Calculated properties

crystal, symmetry, case, measured, method, remark, result
Au₃Cu, Pm3̄m, -, volume = 17.07 Å³/atom (diffraction), DFT-r2SCAN, -, average volume per atom 16.1 Å³/atom
Ge₃Si₂C₃, Amm2, -, -, MS2, doubtful: it includes the strain energy of another functional's geometry, enthalpy of formation 0.75 eV/atom
Ga2SeS, P-3m1, -, -, PBE+D3(BJ), -, Hill shear modulus 20.15 GPa; Young's modulus (Voigt–Reuss–Hill average) 50.12 GPa; stiffness matrix element C11 100.7 GPa; stiffness matrix element C12 25.76 GPa; stiffness matrix element C13 9.93 GPa
ordered ZnS₀.₅Se₀.₅, P3m1, -, -, DFT-PBEsol, -, enthalpy of formation -0.72 eV/atom
CdZn3O4, Amm2, "+4.5% biaxial strain in the (001) plane, other dimensions held", "CdZn3O4 (alloy, P63mc): band gap = 2.46 eV (film, near-band-edge luminescence)", DFT-PBE, -, theoretical band gap 0.16 eV
6H-SiC, P63mc, +1% biaxial strain in the (0001) plane, "unstrained SiC (6H, P63mc): hole mass = 1 m_e (single overall value)", DFT-PBE, -, orientationally averaged effective hole mass (harmonic average) 0.610 m_e; strain energy per atom 3.657 meV per atom; average in-plane stress (tensile positive) 5.548 GPa
Zr₃N₄, Fd3̄m, -, -, DFT (LDA), doubtful: it includes the strain energy of another functional's geometry, enthalpy of formation -1.94 eV/atom
ordered EuGa₀.₅Al₁.₅, R3̄m, -, -, DFT-PBEsol, -, maximum local spin moment 6.527 Bohr magnetons
PtAu, R3̄m, -1.6% (0001) biaxial strain, -, DFT-r2SCAN, -, density of states within about 0.2 eV of the Fermi energy 0.459 states/eV per atom; average band velocity magnitude at EF 7.811 10⁵ m/s
MoS₂, -, "2D form, uniaxial strain εxx = -0.5%, x ∥ shortest lattice vector", -, PBE0@PBE, -, ionization potential 6.45 eV
ordered Cd₀.₅Zn₀.₅O, P4̄m2, +4.5% [110]/[001] shear strain, -, WC, doubtful: the gap is so narrow that the bands may be crossed or inverted, theoretical smallest valence-to-conduction band gap at the same k-point 0.033 eV
SrPbP, P6̄m2, -, -, PET-OMat-S (machine-learned potential), -, enthalpy of formation -0.42 eV/atom
rutile-type FeF₂, -, +2% (001) biaxial strain, -, DFT-PBE, doubtful: it relaxed to a cell whose proportions differ from the given one's by over 8%, theoretical band gap 0.29 eV
Ga2AlN3, Cm, -1.5% biaxial strain in the (100) plane, -, DFT-PBE, -, average volume per atom 11.2 Å³/atom
K₃PCl₆, Fm3̄m, -, -, MACE-MPA-0 (machine-learned potential), -, Hill shear modulus 4.78 GPa; Young's modulus (Voigt–Reuss–Hill average) 13.13 GPa; stiffness matrix element C11 38.77 GPa; stiffness matrix element C12 6.22 GPa; stiffness matrix element C44 1.41 GPa; Poisson's ratio (Voigt–Reuss–Hill average) 0.372
Ti, Fm-3m, -, Ti (P63/mmc): volume = 17.64 Å³/atom (diffraction), PET-OMAD-S (machine-learned potential), -, average volume per atom 16.7 Å³/atom
Li₄BaN₂, I4₁/amd, -, -, DFT-PBE, -, average volume per atom 15.2 Å³/atom
Pb₃SSeTe, Imm2, -, -, DFT-PBE, -, theoretical smallest valence-to-conduction band gap at the same k-point 0.649 eV
SnSiC2, P63mc, -, -, DFT-r2SCAN, without LO-TO splitting, highest phonon wavenumber at q = 0 (without LO–TO splitting) 895 1/cm
SnPb₃CGe₃, Cm, -, -, SevenNet-0 (machine-learned potential), -, Hill shear modulus 7.17 GPa; Young's modulus (Voigt–Reuss–Hill average) 20.44 GPa; Poisson's ratio (Voigt–Reuss–Hill average) 0.425; polycrystalline longitudinal sound velocity 2.812 km/s; S-wave velocity of the polycrystalline material 1.015 km/s; θD from elastic constants 111.8 K
BaPbS₂, R3̄m, -3% [112̄0] uniaxial strain, -, DFT-PBEsol, -, strain energy per atom 4.518 meV per atom; applied uniaxial stress (σ > 0 for tension) -1.639 GPa
Ta3NbSe10, Pmm2, -, -, DFT-r2SCAN, -, theoretical band gap 0.00 eV
B2 RuTi, Pm-3m, -, "band gap = 0 eV (B2, a metal, no gap)", DFT-r2SCAN, -, theoretical band gap 0.00 eV
Al₄ZrC₄, P3̄m1, at a pressure of 8 GPa, -, MACE-MPA-0 (machine-learned potential), -, average volume per atom 11.5 Å³/atom
Si2Ge, P63/mmc, at 15 GPa, -, SevenNet-0 (machine-learned potential), -, average volume per atom 14.0 Å³/atom
K3B2Nb3O12, P31m, +0.8% biaxial strain in the (0001) plane, -, DFT-PBEsol, -, me* 0.57 m_e
SrZrO3, Pm-3m, at 20 GPa, SrZrO3 (Pnma) at ambient pressure: volume = 13.79 Å³/atom (diffraction), DFT-PBE, -, average volume per atom 13.1 Å³/atom
NbSi₃C₄, P3m1, -, -, DFT-PBEsol, -, wavenumber of the lowest-lying optical phonon at the Brillouin zone centre (negative if imaginary) 68.99 1/cm
ordered Sn₀.₂₅Si₀.₇₅, R3m, +3% [0001] uniaxial strain, -, DFT-PBEsol, without LO-TO splitting, highest phonon wavenumber at q = 0 (without LO–TO splitting) 441 1/cm
LaScO₃, P2/m, -, -, DFT-PBE, -, enthalpy of formation -3.36 eV/atom
ordered Hf₀.₅Zr₀.₅O₂, P2₁, -1.5% (010) biaxial strain, -, DFT-PBEsol, -, maximum distance from Zr to its first-shell neighbors 2.226 Å; lattice strain Δd/d0 of the (010) planes 1.039 %
ordered Mg₀.₅Zn₀.₅Te, P3m1, +1% (0001) biaxial strain, -, DFT-PBE, -, average volume per atom 32.4 Å³/atom